Computed values

[HSE06@PBE] MgZnO2 [R-3m]: calculated min. direct gap = 4.845 eV; vs experimental value: MgZnO2 (alloy, P63mc): band gap 4.5 eV (film)
[rev-vdW-DF2] zinc-blende tantalum carbide, (110) facet, 10.2 Å thick (remark: doubtful: it includes the strain energy of another functional's geometry): surface energy = 2.54 J/m²; vs experimental value: TaC (phase not stated): mean surface energy 1.29 J/m² (1373 K)
[PBE] AgCrTe2 [R3m], (11-20) surface, 4.1 Å film: surface energy = 0.27 J/m²
[PET-OMat-S (machine-learned potential)] NiCuAl [Imm2]: heat of formation = -0.35 eV atom⁻¹
[PBEsol] L12 Fe3Ni [Pm-3m]: DOS within ~0.4 eV of E_F = 1.424 states/eV per atom, degree of spin polarisation around E_F = 11.51 %, largest local spin magnetic moment μ_spin = 1.859 μB, isotropically averaged Drude plasma energy = 5.928 eV, (ρλ)_avg over directions = 5.473 10⁻¹⁶ Ω m²
[LDA] CsRbFCl [P4mm], neutral chlorine vacancy defect, 32-atom supercell, referenced to the pure elements (remark: doubtful: it includes the strain energy of another functional's geometry): formation enthalpy = 4.72 eV
[PBEsol] BaMg2Zn2Si3 [P-4m2], neutral silicon-on-magnesium antisite, simulation box of 32 atoms: mean outward displacement of first-shell atoms from the defect site = -0.071 angstrom, largest atomic shift in the host crystal = 0.434 angstrom
[PBE] AsSbSTe2, neutral sulfur vacancy defect in a sheet, biaxial strain ε_∥ = +1.5%, cell size 35 atoms, pure-element references (remark: doubtful: it includes the strain energy of another functional's geometry): formation enthalpy = 1.07 eV